Calculated properties

PrH2 (Fm-3m) by SCAN → lattice parameter a 5.545 Å; vs observed: a = 5.515 Å (face-centred cubic)
cubic TaKO3 by PBE+D3 → compression modulus 195 GPa; vs observed: bulk modulus = 235 GPa (cubic perovskite, adiabatic)
α-ThC2 (No. 15) by vdW-DF3-opt2 → lattice parameter a 6.702 Å, cell length b 4.239 Å, c lattice constant 6.684 Å, unit-cell angle β 103.89 °; vs observed: a = 6.691, b = 4.231, c = 6.744 Å (monoclinic C2/c, powder, on the paper's own axes)
α-Bi by HSE06+D3 → cell volume per atom 33.0 A^3/atom; vs observed: volume = 35.38 Å³/atom (diffraction)
beta-pyrochlore Os2RbO6 by optB86b-vdW → cell volume per atom 14.5 A^3/atom; vs observed: volume = 14.34 Å³/atom (2 K, diffraction)
rutile-type MnF2 by SCAN → cell volume per atom 12.9 A^3/atom; vs observed: volume = 13.10 Å³/atom (diffraction)
SbTeI (C2/m), on the r2SCAN+rVV10 structure by HISS → computed minimum direct band gap 1.79 eV
Pd2TiIn (Fm-3m) by rVV10 → Ti spin magnetic moment ms 0.00 μ_B
Ca10Ge16B6O51 (Pba2) by rev-vdW-DF2 → lattice parameter a 15.173 Å, cell length b 26.469 Å, c lattice constant 4.744 Å
barringerite (Fe2P) by optB86b-vdW → shear modulus (isotropic average) 89.0 GPa, aggregate Young's modulus 236 GPa, ν_iso 0.324, elastic stiffness coefficient c11 332 GPa, elastic stiffness coefficient c12 139 GPa, elastic stiffness coefficient c13 190 GPa
hauerite (MnS2) by B3LYP → cell volume per atom 19.9 A^3/atom; vs observed: volume = 18.76 Å³/atom (diffraction)
AgBiP2S6 (P-1) by r2SCAN+rVV10, corrected for spin-orbit coupling → formation energy per atom -0.32 eV/atom
KZn4B3O9 (No. 13) by MS2 → lattice parameter a 6.897 Å, cell length b 4.984 Å, c lattice constant 12.535 Å, unit-cell angle β 93.38 °
orthorhombic WTe2 by rVV10 (remark: without LO-TO splitting) → highest phonon wavenumber at q = 0 (without LO–TO splitting) 222 cm⁻¹
In3Ru (No. 136) by LAK → lattice parameter a 7.156 Å, c lattice constant 7.459 Å; vs observed: a = 7.003, c = 7.247 Å (diffraction)
CrF2 (No. 14) by revPBE → Cr spin magnetic moment ms 3.02 μ_B; vs observed: ordered moment = 4 μB (distorted rutile, for Cr)
AuI (No. 138) by rVV10 → formation energy per atom -0.02 eV/atom; vs observed: formation enthalpy = 0.84 kJ/mol, or 0.00435 eV/atom (298 K)
matlockite-type BiOCl, on the r2SCAN+rVV10 structure by GLLB-SC → computed minimum direct band gap 5.01 eV; vs observed: smallest direct gap = 3.5 eV (298 K, optical absorption)
cristobalite-like BPO4 by optB88-vdW → formation energy per atom -2.43 eV/atom
Na2W2O7 (Cmce) by r2SCAN (remark: of the electrons alone, at long wavelengths) → refractive index 1.76, birefringence Δn 0.200
tetragonal CsO2 (No. 139) by MS2 → cell volume per atom 23.9 A^3/atom; vs observed: volume = 24.55 Å³/atom (diffraction)
jeppeite (Ti6K2O13) by r2SCANh → lattice parameter a 15.593 Å, cell length b 3.776 Å, c lattice constant 9.109 Å, unit-cell angle β 99.84 °
alpha-MnSO4 by r2SCAN → formation energy per atom -1.70 eV/atom; vs observed: formation enthalpy = -1064 kJ/mol (298 K)
ZB InAs by optB88-vdW → formation energy per atom -0.23 eV/atom; vs observed: formation enthalpy = -57.7 kJ/mol, or -0.299 eV/atom (ZnS type, 298 K)